| crystal | symmetry | case | theory | remark | theoretical lowest direct bandgap [eV] | measured |
|---|---|---|---|---|---|---|
| ordered Cd0.5Zn0.5Te | Pmm2 | biaxially strained by +2% in the (001) plane | RS-DDH | - | 1.601 | - |
| Bi1 Cu2 Li1 S4 | I-42m | biaxially strained by +1.5% in the (001) plane | HSE06 | doubtful | 0.257 | - |
| SnHf2SiO8 | C2/m | - | HSE06 | - | 3.721 | - |
| Al4SiC4 | P63mc | +3% uniaxial strain along [1-100] | MS2 | - | 1.834 | unstrained Al4SiC4 (hexagonal wurtzite-type Al4SiC4, P63mc): smallest direct gap 3.2 eV (phase modulated spectroscopic ellipsometry) |